Calculated properties

Mg4Sn3GeAs8 (space group P1, #1), +1% uniaxial deformation along [001]; LC-ωPBE; theoretical smallest direct gap 5.805 eV
LiBiOSe (space group P4/nmm, #129); DFT (PBEsol); theoretical smallest direct gap 1.332 eV
SO2 (space group Aea2, #41), +2% strain along the [010] axis, no transverse cell relaxation; GW (G₀W₀@r²SCAN); theoretical smallest direct gap 7.732 eV
Na2BaSrB2O6 (space group Cm, #8), biaxially strained by -2% in the (100) plane; HSE06 hybrid DFT; theoretical smallest direct gap 5.526 eV; energy relative to the unstrained cell 5.155 meV/atom; mean in-plane stress, positive in tension -3.077 GPa
C5H5FIN (space group P21/m, #11); HISS+SOC; theoretical smallest direct gap 3.198 eV
SrCaCu2As2 (space group P-3m1), +1.5% uniaxial strain along [0001], other dimensions held; HSE06 hybrid DFT; theoretical smallest direct gap 0.886 eV
HfTiO4 (space group P4/nmm), on the lattice of HfZrO4; HLE17; theoretical smallest direct gap 1.412 eV
ScGeNO2 (space group Imma), on the lattice of ScTiNO2; HSE06 hybrid DFT; theoretical smallest direct gap 1.998 eV; median energy of the optical transitions 7.904 eV
chalcopyrite MgSiAs2, biaxially strained by -3% in the (100) plane; DFT (PBEsol); theoretical smallest direct gap 0.867 eV; vs experiment: unstrained MgSiAs2 (I-42d): band gap 1.83 eV
Se (space group C2221, #20), -2% uniaxial deformation along [010]; TASK; theoretical smallest direct gap 1.878 eV; vs experiment: unstrained Se (P3221): smallest direct gap 1.95 eV (at an unstated temperature)
NaGaCl3Br (space group Cm), -3.6% uniaxial strain along [010]; evGW0@r²SCAN; theoretical smallest direct gap 7.349 eV
Sn3SSe5 (space group Cm); r²SCAN+D3(BJ); theoretical smallest direct gap 0.991 eV; vs experiment: Sn3SSe5 (alloy, P-3m1): optical gap 1.41 eV (300 K, piezoreflectance)